[HSE06 hybrid DFT] K1 Mg4 S6 Y1 (R-3m): theoretical minimum vertical gap between the valence and conduction bands = 4.05 eV, ρ = 2.42 g/cm^3, formation energy ΔEcp relative to the most competing phases = 33 meV/atom
[r2SCAN meta-GGA] IrV7O16 (Imm2), (10-1) surface: specific surface energy = 0.76 J m-2
[anisotropic Eliashberg theory in r2SCAN] ordered Cu3Ge0.5Si0.5 (Fm-3m): Tc (anisotropic Eliashberg, r2SCAN) = 0.0 K
[HSE06 hybrid DFT] B3 MgO: mean atomic volume = 11.9 Å3/atom; vs measured: MgO (Fm-3m): volume = 9.44 Å³/atom (diffraction)